First-principles data

Crystal; Symmetry; Case; Theory; Remark; Result; lab value
WMoSe3Te; No. 156; Bi substitutional on W, 1 out of 4; rev-vdW-DF2; -; "length of lattice vector a 3.409 Å; unit-cell parameter c 13.47 Å; ⟨d_NN⟩ (dopant site, 6-fold coordination) 2.921 Å; change in average atomic volume 4.326 %"; -
(100) RuAl2 surface; No. 139; 6.3 Å thick; TPSS; -; workfunction 4.2 eV; -
(111) L12 TiPd3 surface; -; 8.9 Å thick; SevenNet-l3i5 (machine-learned potential); -; surface formation energy 1.2 J/m^2; -
CuSe2; Pa-3; (001) surface, 6.0 Å film; PET-OMat-S (machine-learned potential); -; surface formation energy 0.1 J/m^2; -
TiGeSi; -; (001) surface slab, with a thickness of about 9 Å, orientation given in the ordered crystal's own axes; SCAN; -; workfunction 3.9 eV; -
Mo2SeS3; Cm; -; PBE+D3(BJ); -; "mass density 5.681 g/cm^3; mean nearest-neighbor separation 2.419 Å; length of lattice vector a 11.02 Å; b-axis lattice constant 6.364 Å; unit-cell parameter c 7.103 Å; conventional unit-cell parameter β 120.5 °"; -
LiGdSe2; R-3m; (11-20) surface, 4.1 Å film; DFT-PBEsol; -; EA 3.7 eV; -
ZnSe2O5; Pbcn; -; PBE+D3(BJ); doubtful: it includes the strain energy of another functional's geometry; heat of formation -1.0 eV/atom; formation enthalpy = -888.3 kJ/mol (298 K, approximate, derived from dissolution enthalpy, acid solution calorimetry)
HfZrO4; No. 88; -; DFT-PBEsol; -; "theoretical widest band gap in the vicinity of the Fermi level 4.227 eV; theoretical E_gap (HOMO-LUMO) 4.227 eV"; -
wurtzite MgSe; P63mc; (11-20) surface, 10.5 Å film; r²SCAN+D3(BJ); -; theoretical electronic band gap 3.5 eV; bulk MgSe (zinc blende, F-43m): band gap = 4.05 eV (300 K)
In2AlSb2As; P3m1; (11-20) surface, 8.9 Å film; DFT-PBEsol; -; EA 4.0 eV; -
CuGaW2O8; No. 3; neutral O interstitial, relative to the pure elements, supercell of 24 atoms; DFT-PBE; -; formation energy E_f 2.3 eV; -
TiTaSi2; No. 187; -; DFT (LDA); -; heat of formation -0.4 eV/atom; -
Li4AgCuSb2; R3m; -; SevenNet-l3i5 (machine-learned potential); -; elastic modulus C44 10.76 GPa; -
Hf2ZrTi2N5; No. 139; -; DFT (LDA); -; heat of formation -2.2 eV/atom; -
(10-10) wurtzite GaP surface; -; 6.6 Å thick; DFT-PBEsol; -; theoretical E_g (direct) 1.538 eV; GaP (P63mc): band gap = 2.19 eV (nanostructure, film, 10 K, photoluminescence excitation)
(100) In2GaP2As surface; No. 44; 8.2 Å thick; revPBE; -; ionization energy 5.0 eV; -
Ag3SnP7; No. 11; -; HSE06@PBE; -; theoretical electronic band gap 1.1 eV; -
NaBiTiSnO6; No. 146; -; DFT-PBEsol; -; static k value 46; -
Al6PAs2Sb3; No. 156; Si substitutional on Sb (site 3 of 3), 1 out of 12; r²SCAN+D4; doubtful: the moment doesn't fit the electron count, so bands are partly filled on this k-mesh; "total magnetization of the cell 0.556 Bohr magnetons; largest on-site spin moment 0.036 Bohr magnetons"; -
VO2(R); -; -; DFT-PBEsol; -; cell volume per atom 10 A^3/atom; volume = 9.77 Å³/atom (diffraction)
β-H2CdO2; -; -; DFT (LDA); -; theoretical electronic band gap 1.5 eV; H2CdO2 (P-3m1): band gap = 4.45 eV (nanostructure, 40 nm, optical absorption)
Ga2TeS; -; 2D slab; DFT-PBEsol; doubtful; ionization energy 4.8 eV; -
Sn4Se3S5; No. 8; 2D slab, 2-layer; HSE06@PBE; doubtful; ionization energy 6.8 eV; -
TaSnS2Se2; No. 6; 2D slab, 2-layer; r²SCAN+SOC; -; workfunction 5.5 eV; -
(101) Ta2Co surface; No. 140; 5.8 Å thick; DFT-PBE; -; surface formation energy 2.8 J/m^2; -
HfTiGe2Si2; No. 22; -; PET-OMat-S (machine-learned potential); -; cell volume per atom 16 A^3/atom; -
RuNiAl2; Fm-3m; Si substituting for Al, 1 in 16; PBE+rVV10L; -; DOS near E_F (about ±0.4 eV) 0.400 states/eV per atom; -
Zr2TiNbN4; No. 12; -; DFT-PBEsol; doubtful: it includes the strain energy of another functional's geometry; heat of formation -2.0 eV/atom; -
Tl3AsS3; No. 160; -; RPBE; -; theoretical electronic band gap 0.9 eV; -
galena (PbS); Fm-3m; -; RPBE; -; "theoretical widest band gap in the vicinity of the Fermi level 0.642 eV; theoretical E_gap (HOMO-LUMO) 0.642 eV"; band gap = 0.41 eV (direct)
(11-20) PtSeTe surface; No. 156; 7.8 Å thick; DFT-PBE; -; workfunction 5.0 eV; -